Simulation summary

With HSE06 hybrid DFT, we obtain for Ba2PdS (#74) a formation energy of -1.4 eV per atom.
With SevenNet-l3i5 (machine-learned potential), we obtain for Zr4P3O (#65) a formation energy of -1.6 eV per atom.
Calculations on NbO3 (#11) with rev-vdW-DF2 yield a formation energy of -2.2 eV per atom.
Calculations on FePdNi (#107) with HSE06 hybrid DFT yield a formation energy of -0.2 eV per atom.
Calculations on LaCl3 (P63/mmc) with PBEsol+D3(BJ) yield a formation energy of -2.6 eV per atom. Measurements on LaCl3 (P63/m) find a formation enthalpy of -1071 kJ/mol (298 K, evaluated from experimental literature data).
Calculations on SrPtCu4 (#187) with SevenNet-l3i5 (machine-learned potential) yield a formation energy of -0.3 eV per atom.
With TM, we obtain for Rb3MnO4 (#121) (remark: doubtful: it includes the strain energy of another functional's geometry) a formation energy of -1.7 eV per atom.
Calculations on BaNbP2O8 (#164) with TM (remark: doubtful: it includes the strain energy of another functional's geometry) yield a formation energy of -2.6 eV per atom.
Calculations on Ir5CoAl4 (#123) with DFT (PBEsol) yield a formation energy of -0.7 eV per atom.
With PET-OMat-S (machine-learned potential), we obtain for CuBeSe2 (#122) a formation energy of -0.4 eV per atom.
Calculations on Y4H11F (#8) with r²SCAN-L (remark: doubtful: it includes the strain energy of another functional's geometry) yield a formation energy of -1.0 eV per atom.
Calculations on Sc2Pt2Ge3 (#63) with r2SCAN meta-GGA yield a formation energy of -0.8 eV per atom.
Calculations on Sc3CoZn2 (#123) with DFT (PBEsol) yield a formation energy of -0.4 eV per atom.
Calculations on GdSc2ZnN (#123) with r2SCAN meta-GGA yield a formation energy of -1.0 eV per atom.
With PET-OMat-S (machine-learned potential), we obtain for La3V2N6 (I4/mmm) a formation energy of -1.4 eV per atom.
Calculations on Al2GaP2As (#107) with DFT (PBEsol) yield a formation energy of -0.2 eV per atom.